Simulation summary

2-MnP4; DFT (PBE); mean atomic volume: 14.8 Å³ per atom; vs expt.: volume 14.61 Å³/atom (diffraction)
SnGe7 in #156; MACE-MPA-0 (machine-learned potential); mean atomic volume: 24.9 Å³ per atom
TaNbAsP in #44; DFT (PBE); ΔHf: -0.80 eV/atom
HfSiN2O in #9; DFT (PBEsol); average nearest-neighbor distance at the 4-coordinate Hf site: 2.052 Å
MgSiAs2 in #156; DFT (r2SCAN); average DOS within approximately ±0.2 eV of the Fermi level: 0.125 states/eV per atom
TiSSe, 2D sheet, +1.2% biaxial strain in its plane; DFT (PBE) (remark: doubtful); vacuum work function: 5.43 eV
VSeTe in #164, P-3m1 order with 25% unlike pairs; DFT (r2SCAN) (remark: doubtful: it includes the strain energy of another functional's geometry); ΔHf: -0.60 eV/atom
Sr3HfTiO7 in #107; MACE-MPA-0 (machine-learned potential); lowest optical phonon frequency at Γ (imaginary shown as negative): -169.0 cm^-1
LiPtIn2 in #225; DFT (PBEsol); average DOS within approximately ±0.2 eV of the Fermi level: 0.254 states/eV per atom; average vF: 10.78 10⁵ m/s
Sn2CO2 in #119; DFT (LDA); mean atomic volume: 14.1 Å³ per atom
Ta2NbN3 in Amm2; DFT (PBEsol); mean atomic volume: 10.6 Å³ per atom
AlBN2 in #25, at 4.5 GPa; DFT (r2SCAN); calculated smallest direct gap: 3.500 eV
Mg3PAs in #25, +3% biaxial strain in the (001) plane; PET-OMat-S (machine-learned potential); E_strained − E_unstrained: 13.59 meV atom⁻¹; mean biaxial stress (tension positive): 2.983 GPa
cubic GeS in #225; DFT (r2SCAN); B0: 69 GPa; vs expt.: GeS (alpha-SnS type, Pnma): bulk modulus 40.7 GPa
AgCrSSe in #160; DFT (PBE); magnetic moment per atom: 0.75 Bohr magnetons per atom
LuScZr2O7 in #74; DFT (PBEsol) (remark: without LO-TO splitting); highest Γ-point phonon frequency: 788 cm^-1